First-principles data

Compound; Space group; System; Functional; Remark; Result; experiment
Ga2AsCl; Pmn2_1, #31; -; PET-OMat-S (machine-learned potential); doubtful: the cell's symmetry or starting geometry may have kept it from a lower structure; average volume per atom 23 Å^3/atom; -
Hg2CdSTe2; P3m1, #156; -; PET-MAD-S 1.6 (machine-learned potential); -; formation enthalpy -0.3 eV/atom; -
β-Si3N4; P63/m; Bi substituting for Si, 1 in 12; LDA; doubtful; "total spin moment per cell 0.500 μ_B; max. atomic spin moment m_s 0.128 μ_B"; -
Sc4SeS5; -; nanosheet; r²SCAN+D3(BJ)-ATM; doubtful; electron affinity (EA) 5.2 eV; -
Sn2CdBeP4; I-4, #82; (1 0 0) surface, 11.3-Å-thick slab; r²SCAN; -; surface energy γ 0.8 J m⁻²; -
WMoS2Se2; Cm; sheet, 2 layers; TPSS; -; directional harmonic mean hole mass ⟨1/m_h*⟩⁻¹ 1.092 mₑ; -
Pb3S2Se; P-3m1; -; SevenNet-0 (machine-learned potential); -; frequency of the lowest Γ-point optical mode (negative values denote imaginary frequencies) 32.64 cm-1; -
Al5PAs4; R3m; (11-20) surface, 8.0 Å film; PBE+D3; -; ionization potential (IP) 5.5 eV; -
Ga5PAs2Sb2; Imm2; -; PET-MAD-S 1.6 (machine-learned potential); -; θ_D from elastic constants 305.6 K; -
NbTa2HfC3; R3m, #160; neutral missing hafnium atom, 28 atoms per supercell; PBE; -; N(E) within ~0.4 eV of E_F 0.388 states/eV per atom; -
NbZr3N4; Cmmm, #65; substitutional sulfur on the nitrogen site (next to 1 Nb and 5 Zr), 1 out of 16; PET-MAD-S 1.6 (machine-learned potential); -; substitution energy 2.0 eV; -
L10 CuAu; P4/mmm, #123; -; PBEsol; -; c 3.550 Å; a = 2.8, c = 3.67 Å (X-ray diffraction)
NiRb2Te2; C2/m, #12; substitutional bismuth on the tellurium site, 1 out of 14; PBE; -; "unit-cell parameter a 9.083 Å; b-axis length 10.93 Å; c 3.930 Å; average distance from the dopant site to its 2 nearest neighbors 2.622 Å; relative change in volume per atom 0.862 %"; -
ZrO2; -; (010)-oriented slab, t ≈ 8 Å, outermost Zr atoms replaced with Hf; PBE; -; electron affinity (EA) 1.9 eV; -
GaInP2; P3m1, #156; neutral missing phosphorus atom (next to 3 Ga and 1 In), 36-atom supercell, elemental reference states; PBE+D3; doubtful: it includes the strain energy of another functional's geometry; formation energy 2.6 eV; -
TiZrHfN3; C2, #5; substitutional carbon on the nitrogen site (site 2 of 3), 1 out of 15; PBEsol; -; "unit-cell parameter a 5.449 Å; b-axis length 9.415 Å; c 3.140 Å; average distance from the dopant site to its 6 nearest neighbors 2.204 Å; relative change in volume per atom 0.525 %"; -
rock-salt TiN; Fm-3m; -; LDA (VWN); -; "N(E) within ~0.2 eV of E_F 0.393 states/eV per atom; mean carrier speed at the Fermi energy 7.451 10⁵ m/s"; -
W2SSe2Te; Cm; -; r²SCAN+D3(BJ); -; average spacing between adjacent layers 6.660 Å; -
Al3CuAg2; P3m1, #156; substitutional gallium on the aluminum site (next to 3 Ag and 9 Al), 1 out of 12; PBE; -; N(E) within ~0.4 eV of E_F 0.311 states/eV per atom; -
Ca3MgF8; Pm-3m; -; PBE; -; average volume per atom 13 Å^3/atom; -
Ti2CN; R-3m, #166; (11-20) surface, 9.0-Å-thick slab; PBEsol; -; N(E) within ~0.2 eV of E_F 0.436 states/eV per atom; -
TiHfSrBaO6; Pmm2, #25; -; PBE; doubtful: it includes the strain energy of another functional's geometry; formation enthalpy -3.3 eV/atom; -
MoSeTe; P-3m1, #164; -; RPBE; -; theoretical E_g 0.3 eV; -
CdI2-type SnSe2; -; nanosheet, layer count 4; PBE+D3(BJ); -; "mean distance to the closest neighbouring atom 2.726 Å; vertical distance between the top and bottom atoms 21.25 Å; average spacing between adjacent layers 6.019 Å"; -
AlCoO3; R-3, #148; (0001) surface, 12.9-Å-thick slab; PET-OMat-S (machine-learned potential); -; surface energy γ 1.5 J m⁻²; -
MnCo3O4; C2/m; N substituting for O (4-fold site), 1 in 12; r²SCAN; -; "N(E) within ~0.4 eV of E_F 0.501 states/eV per atom; spin polarisation in the vicinity of the Fermi level -39.38 %; total spin moment per cell 35.7 μ_B; max. atomic spin moment m_s 3.775 μ_B"; -
Zn3MgO4; P3m1, #156; substitutional nitrogen on the oxygen site (site 4 of 4), N doping level: 25%; PBEsol; -; "theoretical largest eigenvalue gap in the neighborhood of the Fermi level 0.738 eV; theoretical energy gap between occupied and unoccupied states 0.000 eV"; Zn3MgO4 (alloy, P63mc): band gap 3.83 eV (film, optical absorption)
rhombohedral GeTe; -; (11-20) surface, 8.3-Å-thick slab; RPBE; -; ionization potential (IP) 4.3 eV; -
InGaSe2; Pm; sheet, 2 layers; PBE+D3(BJ); -; electron affinity (EA) 4.4 eV; -
In3AlGa4Sb8; R3m, #160; -; SevenNet-l3i5 (machine-learned potential); -; B_0 33 GPa; -
spinel Hf3N4; -; -; r²SCAN; -; average volume per atom 13 Å^3/atom; Hf3N4 (I-43d): volume 10.75 Å³/atom (diffraction)
alpha-ZrSi; Pnma; neutral Si vacancy, 32-atom cell, Si-rich; PBEsol; -; formation energy 3.2 eV; -